Na2Ca3Ta2O9 (R32): calculated and measured properties

Volume: expt.: 13.77 Å³/atom (293 K, diffraction) | calculated: r²SCAN 14 Å³/atom; PBE 14.4 Å³/atom